rev-vdW-DF2 run on SnNbMoSe6 [P3m1], at 2 GPa finished: N(E) within ~0.2 eV of EF = 0.406 states/eV per atom
r²SCAN run on delta′-NbN finished: N(E) within ~0.2 eV of EF = 0.301 states/eV per atom, mean Fermi speed = 4.226 10⁵ m/s
r²SCAN run on NbCu [#221] (remark: doubtful) finished: N(E) within ~0.2 eV of EF = 0.547 states/eV per atom
rSCAN run on Ta [#229] finished: N(E) within ~0.2 eV of EF = 1.274 states/eV per atom, mean Fermi speed = 6.174 10⁵ m/s
DFT-LDA run on Hg3Te2S [#139], at 3 GPa finished: N(E) within ~0.2 eV of EF = 0.486 states/eV per atom
r²SCAN run on fcc Au finished: N(E) within ~0.2 eV of EF = 0.272 states/eV per atom, mean Fermi speed = 14.21 10⁵ m/s
GGA-PBEsol run on Ti2HfN3 [#139] finished: N(E) within ~0.2 eV of EF = 0.363 states/eV per atom
GGA-PBEsol run on Pt2SrBaAs2 [#164] finished: N(E) within ~0.2 eV of EF = 0.655 states/eV per atom
GGA-PBE run on ordered Ge0.125Si0.875 [#146], -0.5% biaxial strain in the (0001) plane (remark: doubtful) finished: N(E) within ~0.2 eV of EF = 0.108 states/eV per atom
r²SCAN+rVV10 run on PdZrSe4 [#10], +1.2% uniaxial strain along [001] finished: N(E) within ~0.2 eV of EF = 0.206 states/eV per atom
PW91 run on NbW2Si6 [C222] finished: N(E) within ~0.2 eV of EF = 0.248 states/eV per atom
DFT-LDA run on SnTiS2Se2, 2D sheet, on the lattice of HfSnS2Se2 finished: N(E) within ~0.2 eV of EF = 0.306 states/eV per atom
WC run on Cu [Fm-3m] finished: N(E) within ~0.2 eV of EF = 0.287 states/eV per atom, mean Fermi speed = 11.29 10⁵ m/s, single-crystal elastic constant C11 = 209.8 GPa, single-crystal elastic constant C12 = 164.0 GPa, single-crystal elastic constant C44 = 106.5 GPa [measured: C11 = 170 GPa (single crystal, 300 K, ultrasonic pulse-echo), C12 = 121 GPa (fcc, single crystal), C44 = 75.6 GPa (single crystal, 293 K, adiabatic)]
DFT-LDA run on PtNi5Si3 [Amm2] finished: N(E) within ~0.2 eV of EF = 0.263 states/eV per atom
GGA-PBE run on Co5Cu3 [#25] finished: N(E) within ~0.2 eV of EF = 0.931 states/eV per atom, spin polarisation near the Fermi level = -63.23 %, maximum local spin moment = 1.652 μ_B
GGA-PBE run on Zr5Te2Se2 [#12], +1% biaxial strain in the (100) plane finished: N(E) within ~0.2 eV of EF = 0.623 states/eV per atom, strain-induced change in total energy = 1.561 meV/atom, mean biaxial stress (tension positive) = 1.009 GPa
optB88-vdW run on PtWSe4 [#10], at 0.5 GPa finished: N(E) within ~0.2 eV of EF = 0.544 states/eV per atom
r²SCAN run on MoAs [I41md] finished: N(E) within ~0.2 eV of EF = 0.663 states/eV per atom, mean Fermi speed = 3.611 10⁵ m/s
GGA-PBE run on Ag3Li [#65] finished: N(E) within ~0.2 eV of EF = 0.298 states/eV per atom, mean Fermi speed = 10.59 10⁵ m/s
r²SCAN run on Li4Au2CdSn [R3m] finished: N(E) within ~0.2 eV of EF = 0.225 states/eV per atom
PW91 run on AlAg [#187], -0.8% biaxial strain in the (0001) plane finished: N(E) within ~0.2 eV of EF = 0.259 states/eV per atom, mean Fermi speed = 10.16 10⁵ m/s, strain-induced change in total energy = 0.544 meV/atom, mean biaxial stress (tension positive) = -0.914 GPa
GGA-PBEsol run on TaVC2 [#141], +2% uniaxial strain along [100], other dimensions held finished: N(E) within ~0.2 eV of EF = 0.514 states/eV per atom, strain-induced change in total energy = 8.395 meV/atom, uniaxial stress (tension positive) = 12.93 GPa
GGA-PBE run on L11 PtCo, -1.5% uniaxial strain along [0001] finished: N(E) within ~0.2 eV of EF = 1.030 states/eV per atom, mean Fermi speed = 3.980 10⁵ m/s, spin polarisation near the Fermi level = -63.81 %, maximum local spin moment = 1.885 μ_B [measured: unstrained PtCo (CuAuI type, P4/mmm): ordered moment = 1.6 μB (for Co, ordered)]
DFT-LDA run on In [P63/mmc], started as P63/mmc (remark: doubtful) finished: N(E) within ~0.2 eV of EF = 0.439 states/eV per atom, mean Fermi speed = 10.72 10⁵ m/s